| formula | symmetry | system | observed | functional | remark | volume [Å³/atom] |
|---|---|---|---|---|---|---|
| Ta7Co6 | #166 | - | - | PBEsol | - | 13.9 |
| MnFeGe2 | #123 | -2.25% biaxial strain in the (100) plane | - | N12 | doubtful: the cell isn't fully relaxed | 11.5 |
| Ag3Hg2In3Se8 | #81 | - | - | PBEsol | - | 27.7 |
| ordered HgS0.25Se0.5Te0.25 | #99 | - | - | PBEsol | - | 23.6 |
| Fe5Co2Pd | #119 | +1.5% biaxial strain in the (001) plane | - | EAM (force field) | - | 11.9 |
| L21 MnCo2Ge | - | -1% biaxial strain in the (111) plane | - | HSE06 | - | 11.5 |
| tetragonal zircon BiVO4 | - | +1.5% uniaxial strain along [001] | unstrained BiVO4 (I41/amd): volume 14.63 Å³/atom (diffraction) | HSE06 | - | 14.4 |
| ZrSe2 | #166 | - | - | rev-vdW-DF2 | - | 26.0 |
| VCr7 | #139 | - | - | r²SCAN | - | 11.5 |
| S | #15 | +1.5% biaxial strain in the (100) plane | unstrained S (Fddd): volume 25.32 Å³/atom (diffraction) | rev-vdW-DF2 | - | 25.3 |
| ScCrO4 | Cmcm | - | - | r²SCAN | - | 13.0 |
| La2YCu3O6 | #12 | - | - | MACE-MPA-0 (machine-learned potential) | - | 17.5 |
| Hf4Mn | #72 | - | - | PET-OMat-S (machine-learned potential) | - | 20.6 |
| NbSe2 | #194 | - | NbSe2 (P-6m2): volume 22.24 Å³/atom (diffraction) | r2SCAN+D3(BJ) | - | 21.7 |
| Hf4ZnGaN2 | #187 | +3% uniaxial strain along [11-20] | - | PET-OMAD-S (machine-learned potential) | - | 15.3 |
| ordered SnS0.5Se1.5 | #12 | C2/m order with 39% unlike pairs | - | r2SCAN+D3(BJ) | - | 32.1 |
| Cs2SnClBr5 | #107 | - | - | r²SCAN | - | 36.0 |
| CTe2 | #136 | - | - | HSE06+D3 | - | 40.3 |
| MgGa3 | #221 | - | - | LDA | - | 17.1 |
| CaFePdGe2 | #119 | - | - | r²SCAN | not the ground state | 18.2 |
| Cu5Zn2Ga | #139 | +2.4% uniaxial strain along [110] | - | MACE-MPA-0 (machine-learned potential) | - | 12.9 |
| Ru2NiAgAl6 | #38 | - | - | PET-OMat-S (machine-learned potential) | - | 14.1 |
| CuAgSb2Se4 | #31 | - | - | PBEsol | - | 24.3 |
| Ag8Bi2Sb | #12 | - | - | PBEsol | - | 20.7 |
| Sc2TiN3 | #63 | - | - | SevenNet-0 (machine-learned potential) | - | 10.8 |
| BeZnSn2As4 | #121 | - | - | SCAN | - | 23.6 |
| InGa2 | #139 | +3% uniaxial strain along [100] | - | HSE06 | doubtful: differences from other cells or methods may come from unequal k-meshes, smearings or other settings | 21.1 |
| Zr3TaGa2C2 | #164 | - | - | PBEsol | - | 15.9 |
| TaAu6Ni2 | #12 | - | - | r²SCAN | - | 16.0 |
| Sr2SnSb2 | #36 | - | - | PBEsol | - | 33.4 |
| PdNiSi2 | P21/m | at 6 GPa | - | HSE06 | - | 12.8 |
| HfSi5N8 | I-4 | +2% biaxial strain in the (001) plane | - | SCAN+rVV10 | - | 10.5 |